{"compound": "CdO3Si", "space_group": "P21/c, #14", "system": "+2% uniaxial strain along [010]", "method": "r²SCAN", "volume [Å³/atom]": 12.8, "expt.": "unstrained CdO3Si (P21/c): volume = 12.62 Å³/atom (293 K, diffraction)"}
{"compound": "Cu2InO4", "space_group": "I41/a, #88", "method": "MACE-MPA-0 (machine-learned potential)", "bulk modulus [GPa]": 136}
{"compound": "C7H5NO5", "space_group": "P-1, #2", "system": "-1.6% biaxial strain in the (100) plane", "method": "DD-r²SCANH", "calculated smallest direct gap [eV]": 5.151}
{"compound": "Al2O5Si", "space_group": "Pnnm, #58", "system": "+3.6% shear strain between [100] and [001]", "method": "rigid-ion Morse (force field)", "energy relative to the unstrained cell [meV/atom]": 2.838, "shear stress [GPa]": 2.404}
{"compound": "SeTe4Zn5", "space_group": "I-4m2, #119", "method": "SevenNet-l3i5 (machine-learned potential)", "formation energy [eV/atom]": -0.52}
{"compound": "HfO4Sn", "space_group": "C2/m, #12", "method": "r²SCAN", "formation energy [eV/atom]": -2.80}
{"compound": "AlGaNb6", "space_group": "Pm-3, #200", "method": "optB86b-vdW", "density of states within about 0.2 eV of the Fermi level [states/eV per atom]": 1.427}
{"compound": "C6HfTa6V2", "space_group": "Immm, #71", "system": "-3.6% biaxial strain in the (010) plane", "method": "r²SCAN", "calculated band gap [eV]": 0.00}